Compound & Symmetry & Case & Theory & Remark & Result & experiment \\
\hline
PdNi(100) & Pmmn, #59 & 8.1 Å thick & vdW-DF-cx & - & net magnetic moment μ 0.54 μB per atom & - \\
B1 cadmium selenide(001) & - & 8.6 Å thick & PW91 & doubtful & density of states within about 0.2 eV of the Fermi energy 0.196 states/eV per atom & - \\
AlBAs₂ & P-4m2, #115 & - & MACE-MPA-0 (machine-learned potential) & doubtful: the cell and its end members may not have kept one structure & excess enthalpy over a mechanical mixture of F-43m BAs and F-43m AlAs 220.9 meV/atom & - \\
ordered AlSb₀.₂₅As₀.₇₅ & P-43m, #215 & - & GGA-PBEsol & - & electron effective mass m* 0.15 m0 & - \\
ordered W₀.₅Mo₀.₅SeTe & P3m1, #156 & neutral missing selenium atom (next to 3 Mo), 24-atom cell, μi = μi(pure element) & PET-OMAD-S (machine-learned potential) & doubtful: it includes the strain energy of another functional's geometry & E_f 3.33 eV & - \\
ordered In₀.₅Ga₁.₅O₃ & Cm, #8 & neutral missing oxygen atom (site 4 of 6), 30-atom cell, μi = μi(pure element) & PBEsol+D3 & doubtful: it includes the strain energy of another functional's geometry & E_f 4.47 eV & - \\
fcc Ir & Fm-3m & (110) surface, 4.1 Å film & r2SCAN+rVV10 & - & work function φ 4.83 eV & work function = 5.42 eV (single crystal, (110) face, recommended value from a review of measurements) \\
Cd6S3Te2Se & P31m & Br substituting for S, 1 in 9 & GGA-PBE & - & a-axis lattice constant 7.681 Å; c-axis length 7.197 Å; mean distance between the dopant and its 4 nearest neighbours 3.008 Å; per-atom volume change ΔV/V0 2.700 % & - \\
AgPb(110) & Pm-3m, #221 & 10.4 Å thick & r²SCAN & - & density of states within about 0.2 eV of the Fermi energy 0.512 states/eV per atom & - \\
Al₄Ga₈C₃ & C2, #5 & - & GGA-PBE & - & calculated Eg 0.00 eV & - \\
ordered W₀.₅Mo₀.₅(010) & Cmmm, #65 & 9.0 Å thick & GGA-PBE & doubtful & density of states within about 0.2 eV of the Fermi energy 0.949 states/eV per atom & - \\
Hf₂CO(10-10) & R-3m, #166 & 5.6 Å thick & GGA-PBEsol & - & work function φ 4.07 eV & - \\
HfVO₄ & Cmmm, #65 & - & GGA-PBE & doubtful & density of states within about 0.4 eV of the Fermi energy 0.417 states/eV per atom; degree of spin polarisation around EF 99.26 % & - \\
AgGaNBr(11-20) & R3m, #160 & 10.0 Å thick & GGA-PBEsol & - & calculated Eg 0.70 eV & - \\
NbMoS4 & Cm & sheet, 3 layers & PBE+D3(BJ) & - & ⟨dNN⟩ 2.418 Å; vertical distance between the top and bottom atoms 14.89 Å; mean layer spacing 5.871 Å & - \\
ZrSiN₂F₂ & - & slab cut parallel to the (010) plane, thickness t ≈ 7 Å (ordered-cell indices), H substitution at the outermost F sites & HSE06@PBE & - & calculated lowest direct bandgap 3.990 eV & - \\
pyrite-type PtSb2 & Pa-3 & - & GGA-PBE & - & atomic volume 23.4 Å³/atom & volume = 22.28 Å³/atom (diffraction) \\
CuCrSnS4 & Imma & Hf substituting for Sn, 1 in 4 & PBEsol+U & - & calculated width of the largest electronic gap close to EF 0.381 eV; calculated HOMO-LUMO gap 0.381 eV & undoped CuCrSnS4 (cubic, Fd-3m): band gap = 0.9 eV \\
ordered NiZnSb₀.₅As₀.₅ & P4mm, #99 & gallium-on-arsenic substitution, 1-in-4 replacement & r²SCAN & doubtful: it includes the strain energy of another functional's geometry & ΔE_sub -0.44 eV & - \\
zinc blende aluminium phosphide(110) & F-43m, #216 & 5.8 Å thick & GGA-PBE & - & IP 5.58 eV & - \\
TiNbC₂ & R-3m, #166 & - & r²SCAN & - & density of states within about 0.2 eV of the Fermi energy 0.300 states/eV per atom; mean magnitude of the group velocity on the Fermi surface 6.516 10⁵ m/s & - \\
β-LiAg(110) & Pm-3m, #221 & 13.2 Å thick & LDA (VWN) & doubtful & density of states within about 0.2 eV of the Fermi energy 0.312 states/eV per atom & - \\
Si₂CGe & P3m1, #156 & - & r²SCAN & - & a-axis lattice constant 3.450 Å; c-axis length 5.900 Å & - \\
HfSeTe & P3m1, #156 & - & LDA & doubtful: it includes the strain energy of another functional's geometry & formation enthalpy -1.07 eV/atom & - \\